Calculations on CdRuPdIn (space group F-43m) with WC yield a volume of 17 Å³/atom.
Calculations on ordered Sn0.6Si0.3Ge0.1 (space group R3m) (at a pressure of 4.5 GPa) with PET-OMAD-S (machine-learned potential) yield a volume of 27 Å³/atom.
Calculations on Cd2SnSe2S2 (space group Fmm2) with r2SCAN yield a volume of 28 Å³/atom.
With vdW-DF, we obtain for H (space group Pa-3) (at a pressure of 3 GPa) a volume of 8 Å³/atom.
With PBEsol, we obtain for RbNa2P (space group Fm-3m) a volume of 24 Å³/atom.
With PBEsol, we obtain for WRu2Ir (space group Ama2) a volume of 14 Å³/atom.
Calculations on ordered InSe0.5S0.5 (space group P3m1) with rVV10 yield a volume of 29 Å³/atom.
Calculations on CaMgIn4O8 (space group Pm) with PBEsol yield a volume of 14 Å³/atom.
Calculations on ZrRuTe (space group F-43m) (+1.6% [111] uniaxial strain) with N12 yield a volume of 20 Å³/atom.
Calculations on Fe3AlSi2 (space group P4/mmm) with PBEsol yield a volume of 11 Å³/atom.
With r2SCAN, we obtain for ordered BaS0.75Te0.25 (space group Pmmm) a volume of 36 Å³/atom.
Calculations on Cu2ZnHfS2Te2 (space group Fmm2) (at a pressure of 4 GPa) with PBEsol yield a volume of 21 Å³/atom.
With HSE06, we obtain for LaSc4P4As (space group Imm2) a volume of 21 Å³/atom.
With r2SCAN, we obtain for Hf2N (space group P42/mnm) a volume of 15 Å³/atom.
With LDA, we obtain for Ga4NP2As (space group Pmm2) a volume of 18 Å³/atom.
With r2SCAN+D3(BJ), we obtain for α-CF4 (space group C2/c) (at 4 GPa) a volume of 10 Å³/atom. In the lab, CF4 (C2/c) at ambient pressure shows a volume of 13.32 Å³/atom (diffraction).